How well do first-principles methods describe Ta5Ga3 (I4/mcm)?

Lattice constant a: calculated: DFT (r2SCAN) 10.21 Å | measured: 10.22 Å (single crystal, 293 K, single-crystal X-ray diffraction)
Lattice constant c: calculated: DFT (r2SCAN) 5.096 Å | measured: 5.112 Å (single crystal, 293 K, single-crystal X-ray diffraction)
Formation energy: calculated: PET-MAD-S 1.6 (machine-learned potential) -0.321 eV/atom; DFT (r2SCAN) -0.325 eV/atom; DFT-PBEsol -0.295 eV/atom; DFT-PBE -0.25 eV/atom; PET-OMat-S (machine-learned potential) -0.252 eV/atom | measured: -226.4 kJ/mol, or -0.2933 eV/atom (formation enthalpy, powder, direct synthesis calorimetry at 1373 K)